DFT results

r2SCAN run on VSiSb (space group P4/nmm), (100) surface, 3.5 Å film finished: maximum site-projected spin moment = 1.929 μB
HSE03 run on ZrVS4 (space group Pc, monoclinic), (010) surface plane, film thickness 12.0 Å finished: maximum site-projected spin moment = 1.714 μB
HSE06 run on BaCuMnSe3 (space group Cmcm, orthorhombic), (110) surface plane, film thickness 7.6 Å finished: maximum site-projected spin moment = 4.352 μB
r2SCAN run on WMo2VTe8 (space group P3m1, trigonal) finished: maximum site-projected spin moment = 1.238 μB
r2SCAN run on ZrV2SnSe8 (space group C2), sheet, 2 layers finished: maximum site-projected spin moment = 1.359 μB
HISS run on YMnC2 (space group P63/mmc, hexagonal), (11-20) surface plane, film thickness 6.7 Å (remark: doubtful: the result may have an error that comes from the set-up or the analysis) finished: maximum site-projected spin moment = 3.288 μB
HISS run on MoTlOI4 (space group C2, monoclinic), two-dimensional (2D) nanosheet, layer number N = 1 (remark: not the ground state) finished: maximum site-projected spin moment = 0.540 μB
AM05+U run on ScMnF5 (space group C2/c, monoclinic) finished: maximum site-projected spin moment = 4.712 μB
r2SCAN run on A-type lanthanum oxide, Si_O (6-fold site), dopant: Si, 11.1% (remark: doubtful: two programs disagree under PBEsol) finished: maximum site-projected spin moment = 0.474 μB
HSE06 run on MnNiF6 (space group R-3, rhombohedral), (11-20) surface plane, film thickness 4.9 Å finished: maximum site-projected spin moment = 3.309 μB
PBEsol run on Mg2TiAu3 (space group P4/mmm, tetragonal), (101) surface plane, film thickness 6.0 Å finished: maximum site-projected spin moment = 0.758 μB
LDA run on Ru2CoCu2Al5 (space group P4mm, tetragonal), Ni_Co, 1/4 substitution finished: maximum site-projected spin moment = 0.036 μB
PBEsol+SOC run on RuCo2CuAl4 (space group I4/mmm, tetragonal), (100) surface plane, film thickness 3.9 Å finished: maximum site-projected spin moment = 1.163 μB, max. abs. orbital moment on a single atom = 0.128 μB
r²SCAN+rVV10 run on MnS2 (manganese disulfide) (space group P-3m1, trigonal) finished: maximum site-projected spin moment = 3.112 μB, orbital moment of the most magnetic element = -0.001 μB; vs experiment: MnS2 (Pa-3): ordered moment 5 μB (for Mn, 4.2 K)
HSE06 run on MnTiF6 (manganese hexafluorotitanate) (space group Fm-3m, cubic) finished: maximum site-projected spin moment = 4.475 μB
r²SCAN+rVV10 run on GdFeO3-type YTiO3 finished: maximum site-projected spin moment = 0.706 μB; vs experiment: ordered moment 0.753 μB (for Ti, the component along the 7.6 Å axis, at 2 K, by neutron diffraction, on a powder)